the study of a defect (r2SCAN, against HSE06's band edges) gives an aluminum-for-silicon substitution (AlSi) in β-Si3N4 a defect's formation energy in mid-gap, under the growth that favours it of -0.02 eV.
hybrid DFT (HSE06) gives V2O5 (Pmmn) a theoretical band gap of 3.73 eV. Measurements on V2O5 (Pmmn) find an optical gap of 2.38 eV (orthorhombic layered (Pmmn), optical reflectance).
DFT-PBEsol predicts that BaAg2Ge2 (I4/mmm) has a volume of 22.1 Å³/atom. Experimentally, it has a volume of 22.42 Å³/atom (diffraction).
DFT (r2SCAN) predicts that trigonal Ti2N (P-31m) has a shear modulus of 104 GPa and a Young's modulus of 267 GPa.
DFT (r2SCAN) predicts that tetragonal MnIr2 (I4/mmm) has a density of 17.60 g/cm³, an energy above competing phases of 49 meV/atom, a cohesive energy of 6.10 eV/atom and a states at Fermi level of 0.68 per eV per atom.
hybrid DFT (HSE06) gives tetragonal Be15Ge16SbP32 (P-4) an energy of formation of -0.27 eV/atom.
r2SCAN+rVV10, against HSE06's band edges gives V on Ge's site in GeSe2 (Fdd2) a defect's donor level, below the conduction-band bottom of 2.01 eV, a defect's acceptor level, above the valence-band top of 1.42 eV and a defect's deepest level, from the nearer band edge of 1.07 eV.
DFT (r2SCAN) gives tetragonal Pr4Cu3Bi8 (P-42m) a bulk modulus of 62 GPa.
DFT-PBEsol predicts that beta-SnB4O7 has an energy of formation of -2.31 eV/atom.
DFT (r2SCAN) predicts that cubic Fe2AlSi (Pm-3m) has a volume of 10.8 Å³/atom.
DFT (r2SCAN) gives trigonal ordered Ga0.5Al0.5N (P3m1) an energy of the cheapest swap of two unlike atoms of -0.06 eV.
DFT-PBEsol gives La3Sb2Te (Immm) a bulk modulus of 59 GPa.
r2SCAN+rVV10 predicts that orthorhombic ScZr2N3 (Immm) has a bulk modulus of 252 GPa.
DFT (r2SCAN) gives alpha-NbO2 (I41/a) a depth of the self-trapped electron's level of 0.42 eV, an electron self-trapping energy of 0.05 eV and a self-trapping energy of an electron on a metal or metalloid of 0.05 eV.
DFT (r2SCAN) gives the (100) surface of cubic Y15CrAu16 (Fm-3m) a surface energy of 1.23 J/m2.
DFT (r2SCAN) predicts that the (11-2) surface of monoclinic Cu2MgSiSe3S (Cm) has a surface energy of 0.50 J/m2.